Computed values

Compound, Symmetry, System, Method, Remark, Calculated band gap [eV], observed
Mg2RuCu, P4/mmm, +2% biaxial strain in the (110) plane, r²SCAN-L, -, 0.00, -
Sr₂FeCuO₄, "C2/m, monoclinic", pressurized to 4.5 GPa, DFT-HSE06, -, 2.38, -
ZrAu3, Pmmn, -1.5% biaxial strain in the (010) plane, DFT-HSE06, -, 0.00, -
Na₄Ta₃NbO₁₂, "Im-3m, cubic", -, DFT-HSE06, -, 3.49, -
AgHgSI, "Pmma, orthorhombic", biaxially strained by +0.8% in the (001) plane, GW (G0W0 from r²SCAN), -, 2.37, -
Ge2TeSe6, C2/m, +0.8% biaxial strain in the (010) plane, OFR2, -, 0.00, -
MgZn₃O₄, "Pmc2₁, orthorhombic", -, r²SCAN+D4, -, 1.79, "MgZn3O4 (alloy, P63mc): band gap = 3.83 eV (film, optical absorption)"
Zr2N2Te, P-3m1, +0.75% uniaxial strain along [11-20], DFT-HSE06, -, 0.00, -
In₂ZnSiO₄, "C2/m, monoclinic", biaxially strained by +4.5% in the (001) plane, DFT-r2SCAN, -, 0.00, -
AlCoNiCu, "Pmmm, orthorhombic", -, DFT-r2SCAN, -, 0.00, -
SiC₂N₄, "Pn-3m, cubic", "(111) in-plane biaxial strain of +3.6%, no out-of-plane cell relaxation", DD-PBE0, "doubtful: the step to a band edge, which was taken from another method's bands, may not hold here", 7.24, -
MgCd₅ZnTe₇, "R3m, rhombohedral", uniaxial strain ∥ [11-20]: -1%, DFT-r2SCAN, -, 1.23, -
TiV3Cr8, P-4m2, -, DFT-PBEsol, -, 0.00, -
chromium gallium carbide MAX phase, -, "uniaxial ε_[0001] = +3%, ε⊥ = 0", DFT-r2SCAN, -, 0.00, "unstrained Cr2GaC (Cr2AlC type, P63/mmc): band gap = 0 eV (a metal, no gap)"
LiNbIrTl, "F-43m, cubic", at the lattice parameters of LiNbIrAl, vdW-DF-C09, -, 0.71, -
Ni₂AgCu₅, "Pmm2, orthorhombic", uniaxial strain ∥ [100]: -3%, r²SCAN+rVV10, -, 0.00, -
Ni₂SiO₄ (nickel orthosilicate), "Fd-3m, cubic", uniaxial strain ∥ [111]: -1.5%, PBEsol+DMFT, -, 5.40, -
YAgO₂, "P6₃/mmc, hexagonal", -, DFT-HSE06, -, 3.88, -
HfSn₃S₆Se₂, "P3m1, trigonal", biaxially strained by -3% in the (10-10) plane, HSE03, -, 0.67, -
Mg₂Y₃Tl, "P-3m1, trigonal", -, DFT-HSE06, -, 0.00, -
BiO₂ (bismuth dioxide), "I4₁/amd, tetragonal", -, optB88-vdW, -, 0.00, BiO2 (C2/c): band gap = 2.0 eV (powder)
In₆Al₃GaP₁₀, "Pm, monoclinic", biaxially strained by -3% in the (100) plane, DFT-PBEsol, -, 0.91, -
Ti₃VB₄, "Cm, monoclinic", uniaxial strain ∥ [100]: +1.5%, DFT-r2SCAN, -, 0.00, -
Rb₄NaLiB₂P₄, "Cm, monoclinic", at the lattice parameters of K₄NaLiB₂P₄, DFT-PBEsol, -, 1.69, -